Calculated properties

wurtzite aluminum arsenide (P63mc, #186) / SevenNet-l3i5 (machine-learned potential) / average volume per atom 23.5 Å³ per atom [experiment: AlAs (F-43m): volume = 22.67 Å³/atom (diffraction)]
vanadium(III) oxychloride (VOCl) (Pmmn, #59) / PBE+D3(BJ) / E_form -1.82 eV/atom [experiment: formation enthalpy = -607 kJ/mol (298.15 K)]
α-Bi2SeO5, germanium replacing bismuth (3-fold site), on 1 of 8 sublattice sites / rev-vdW-DF2 / net spin magnetization integrated over the cell 1.001 μB / maximum atom-resolved spin moment 0.327 μB
AgP2BiS6, nanosheet / PBEsol (remark: doubtful) / E_vac − E_CBM 4.23 eV
InGa2PAs2 (Imm2, #44) / HSE06@PBE / calculated minimum direct band gap 1.198 eV
KSbSe2 (P2/c, #13), (001) slab, 6.3 Å slab / HSE06@PBE / calculated minimum direct band gap 1.703 eV
KF (Fm-3m), (001) surface, 10.8 Å film / PBE / E_vac − E_CBM 0.82 eV
zirconium titanate (ZrTiO4) (P2/c, #13), (001) slab, 5.1 Å slab / HSE06 / calculated energy gap 4.22 eV [experiment: bulk ZrTiO4 (alloy, Pbcn): band gap = 3.65 eV (diffuse reflectance at room temperature)]
face-centered cubic ruthenium / PBE / VRH Poisson's ratio 0.256 / speed of sound (longitudinal, polycrystalline) 6.748 km s⁻¹ / S-wave velocity of the polycrystalline material 3.865 km s⁻¹ / ΘD (elastic) 530.7 K [experiment: Ru (P63/mmc): longitudinal speed of sound = 6530 m/s, transverse speed of sound = 3.93 km/s (single crystal, 295 K); Ru (hcp, P63/mmc): Poisson's ratio = 0.25 (298 K, annealed); Ru (hexagonal, P63/mmc): Debye temperature = 600 K (approximate)]
RbO (Immm), (100) surface, 6.2 Å film / TPSS / E_vac − E_CBM 1.07 eV
Sc2InN3 (C2/m) / PBE / E_form -1.19 eV/atom
germanium nitride (Ge3N4), slab model of the (0001) surface, approximately 8 Å thick, with P on the outermost N sites / PBE / E_vac − E_CBM 4.77 eV
Al3GaP2N2 (Cmc21) / HSE06@PBE / calculated energy gap 0.98 eV
Cd3Mg4ZnS5Se3 (Cm) / PBE / E_form -1.00 eV/atom
Al2AsSb (R3m), neutral Al vacancy (next to 1 As and 3 Sb), 28-atom cell, from the pure elements / r2SCAN (remark: doubtful: it includes the strain energy of another functional's geometry) / E_form 2.99 eV
Hf4Zr2TiIrSi8 (Pm) / r2SCAN / average nearest-neighbor distance around Ti (CN = 7) 2.685 Å / average nearest-neighbor distance around Zr (CN = 7) 2.731 Å
Ru-Pt compound RuPt4, slab model of the (001) surface, ≈14-Å-thick layer, film plane {110} in the underlying cubic frame, outermost Pt exchanged for Au / PBEsol / WF 4.85 eV
TiSnSe4 (P2/m), sheet, 1 layer / PBEsol (remark: doubtful: it includes the strain energy of another functional's geometry) / E_form -0.66 eV/atom
Y-Pt-Ga compound YPtGa (P-62m, #189) / r2SCAN / calculated energy gap 0.00 eV
chalcopyrite copper indium diselenide (I-42d, #122), (110) slab, 8.1 Å slab / LDA / valence band maximum below the vacuum level 5.28 eV [experiment: CuInSe2 (I-42d): ionisation energy = 5.65 eV (single crystal, (011) face, photoelectron spectroscopy)]
GaAl4Sb5 (Cm), neutral Sb vacancy (next to 3 Al and 1 Ga), 50-atom cell, from the pure elements / PET-OMAD-S (machine-learned potential) / E_form 3.14 eV
ZrFe6Si6 (P6/mmm) / PBEsol (remark: not the ground state) / crystallographic density Dx 6.292 g cm⁻³ / average nearest-neighbour interatomic distance 2.401 Å / length of lattice vector a 4.852 Å / lattice parameter c 7.700 Å / average nearest-neighbor distance around Si (CN = 6) 2.423 Å
KLaTiO4 (P4/nmm) / PBEsol / average volume per atom 14.0 Å³ per atom [experiment: volume = 14.20 Å³/atom (298 K, diffraction)]
Sn2TeSe (P4/mmm) / PET-MAD-S 1.6 (machine-learned potential) / average volume per atom 30.1 Å³ per atom
WMoS2Se2 (P-6m2, #187), neutral selenium-on-sulfur antisite, 24-site supercell / HSE06 / calculated maximum bandgap in the neighbourhood of the Fermi energy 1.141 eV / calculated gap between the highest occupied and lowest unoccupied levels 1.141 eV [experiment: WMoS2Se2 (alloy, P63/mmc): optical gap = 1.74 eV (nanostructure, UV-Vis absorbance)]
Ti-Cu-Al compound TiCu6Al (Pmm2, #25), neutral copper vacancy (site 1 of 4), 32-atom simulation cell, with respect to the elemental phases / r2SCAN (remark: doubtful: it includes the strain energy of another functional's geometry) / E_form 1.05 eV
titanium cobalt nickel silicide Ti2CoNiSi8 (Cmmm, #65), scandium replacing titanium, on 1 of 4 sublattice sites / PBE / substitution energy E_sub 0.19 eV
indium gallium selenide InGaSe2 (Cm, #8) / PBE+D3(BJ) / calculated minimum direct band gap 0.488 eV
Cd4SeTe3 (Pm, #6), gallium replacing cadmium (site 2 of 4), on 1 of 16 sublattice sites / PBEsol+D3(BJ) (remark: doubtful: it includes the strain energy of another functional's geometry) / substitution energy E_sub 0.51 eV
Zn3S2Se (Imm2, #44), (010) slab, 11.6 Å slab / optB88-vdW (remark: doubtful: it includes the strain energy of another functional's geometry) / surface energy 0.64 J m-2
MgCd2O3 (P-3m1), neutral Cd vacancy, 24-atom cell, from the pure elements / PBE / E_form 3.89 eV
wolframite-type magnesium tungstate, (010) slab, 5.8 Å slab / r2SCAN / E_vac − E_CBM 3.03 eV